{"compound": "Ti3GeO8", "space_group": "C222", "system": "germanium-on-titanium antisite (Ge(Ti)), 2a (0, 0, 0), allowed μi giving the lowest defect ΔHf", "method": "r²SCAN with HSE06 band edges", "E_f(q = 0, EF = E_VBM) [eV]": 0.32}
{"compound": "lithium hydride", "space_group": "Fm-3m", "method": "MS2", "shear modulus of a randomly oriented polycrystal [GPa]": 46.5, "Young's modulus of a randomly oriented polycrystal [GPa]": 99.6, "aggregate Poisson's ratio": 0.0695, "elastic constant C12 [GPa]": 12.7, "elastic constant C13 [GPa]": 12.7, "expt.": "shear modulus = 35.6 GPa (polycrystal, 298 K, 7Li isotope, ultrasound), Young's modulus = 77.6 GPa (powder, ultrasonic pulse-echo), Poisson's ratio = 0.086 (polycrystal, 298 K, 6Li isotope, ultrasound), C12 = 14.76 GPa (single crystal, 298 K, natural Li isotopes, adiabatic)"}
{"compound": "Ba6IrTe2I3", "space_group": "C2/m", "method": "r²SCAN+rVV10", "minimum Ba–Ir interatomic distance [angstrom]": 3.02, "minimum Ba–Te interatomic distance [angstrom]": 3.46, "minimum Ba–I interatomic distance [angstrom]": 3.56}
{"compound": "Mg4CdS5", "space_group": "P3m1", "system": "holes", "method": "r²SCAN+SOC", "thermopower S with 1e+18 carriers/cm³ at 300 K [μV K⁻¹]": 507, "thermopower S with 1e+19 carriers/cm³ at 300 K [μV K⁻¹]": 311, "thermopower S with 1e+20 carriers/cm³ at 300 K [μV K⁻¹]": 126, "thermopower S with 1e+21 carriers/cm³ at 300 K [μV K⁻¹]": 31}